Computed values

PBEsol predicts that VW3Ge2Si6 (space group Cm) has a density of 9.307 g/cm³, a mean distance to the nearest neighbour of 2.590 Å, a lattice constant a of 7.907 Å, a lattice constant b of 4.546 Å, a lattice constant c of 9.096 Å and a β of the conventional cell of 90.06 °.

MACE-MPA-0 (machine-learned potential) predicts that the niobium molybdenum platinum silicide NbMoPt4Si6 (space group Pm) has a volume of 15.0 Å³ per atom.

r²SCAN predicts that the tantalum niobium nitride TaNb4N5 (space group Cm) ((001) biaxial strain, ε = +1.5%) has a longest distance from Nb to its first shell of neighbours of 2.270 Å and a strain normal to the (001) plane of -0.861 %.

PBE gives TiTaGe2 (space group Pmm2) (+2% biaxial strain in the (100) plane, other dimensions held) a density of states within about 0.2 eV of the Fermi level of 0.461 states/eV per atom and a mean Fermi velocity of 5.660 10⁵ m/s.

GFN1-xTB (tight binding) gives the platinum nickel silicide PtNi7Si8 (space group Cm) (remark: doubtful: it relaxed to a cell whose proportions differ from the given one's by over 8%) a volume of 14.2 Å³ per atom.

Experiment gives MnBr2 (trigonal, P-3m1) an ordered moment of 5 μB (for Mn, 1.35 K). LDA (VWN) predicts that manganese dibromide (MnBr2) (space group R-3m) (remark: not the ground state) has a largest spin moment on one atom of 4.477 μB.

r2SCAN+rVV10 gives AgAlTe2O8 (space group P2/c) a density of states within about 0.4 eV of the Fermi level of 0.164 states/eV per atom.

LDA gives the magnesium zinc fluoride MgZnF4 (space group Cmmm) a volume of 10.7 Å³ per atom.

PBE+D3(BJ) gives In4Se3S (space group P3m1) ((0001) in-plane biaxial strain of +1.5%, no out-of-plane cell relaxation) a theoretical smallest direct gap of 0.274 eV.

PBEsol predicts that TaMo3 (space group P2/m) has a density of 12.28 g/cm³, a mean distance to the nearest neighbour of 2.726 Å, a lattice constant a of 2.761 Å, a lattice constant b of 4.455 Å, a lattice constant c of 5.235 Å and a β of the conventional cell of 100.2 °.

PBEsol gives CaCdMo2O8 (space group I-4) (+1% biaxial strain in the (100) plane) a lattice constant c of 11.29 Å, a density of 5.194 g/cm³, a mean distance to the nearest neighbour of 1.879 Å, a shortest distance from Cd to its first shell of neighbours of 2.404 Å, a longest distance from Cd to its first shell of neighbours of 2.430 Å and a strain normal to the (100) plane of -0.949 %.

PBE gives the zirconium tantalum niobium nitride ZrTaNb5N7 (space group Cm) a volume of 11.1 Å³ per atom.

PBE predicts that Zr18Ni2Ge3Si (space group Pmmm) has a largest spin moment on one atom of 0.000 μB.

PBE gives In3Ga2BN6 (space group P3m1) (at 7.5 GPa) a change in volume of -4.646 %.

EAM (force field) predicts that the Fe-Co-Ni compound Fe5CoNi4 (space group C2/m) (+6.75% [010]/[001] shear strain) has an energy relative to the unstrained cell of 17.34 meV/atom and a shear stress of 7.227 GPa.

GLLB-SC gives the magnesium cadmium zinc oxide MgCdZn2O4 (space group Pm) a theoretical smallest direct gap of 2.441 eV.

Measurements on LaMnPO (ZrCuSiAs type tetragonal, P4/nmm) at ambient pressure find an ordered moment of 3.28 μB (powder, for Mn, neutron diffraction). SCAN predicts that LaMnPO (space group P4/nmm) (at 4 GPa) has a largest spin moment on one atom of 3.769 μB.

HSE06@PBE predicts that MgCd4Zn3O8 (space group Pm) (+2.4% uniaxial strain along [001], other dimensions held) has a theoretical band gap of 1.74 eV.

PBEsol predicts that a sheet of HfTe2 (remark: doubtful) has a density of states within about 0.2 eV of the Fermi level of 0.299 states/eV per atom.

As measured, Rb3NbO8 (I-42m) has a highest zone-centre phonon of 838 cm⁻¹ (powder, Raman). PBE predicts that the rubidium niobium oxide Rb3NbO8 (space group I-42m) (remark: without LO-TO splitting) has a highest zone-center phonon frequency of 882 cm⁻¹.

rSCAN gives lead zirconate titanate 50/50 (Pb2ZrTiO6) (space group P4/mmm) (remark: doubtful: it includes the strain energy of another functional's geometry) a formation energy of -2.65 eV per atom.

HSE06 predicts that CaPbTi2O5S (space group Amm2) (at 10 GPa) has a theoretical smallest direct gap of 2.755 eV.

r²SCAN predicts that Cr2OF5 (space group C2) has a net magnetic moment of 0.62 μB per atom.

PBEsol predicts that Ti2TaNbB8 (space group Pmmm) has a density of states within about 0.4 eV of the Fermi level of 0.248 states/eV per atom.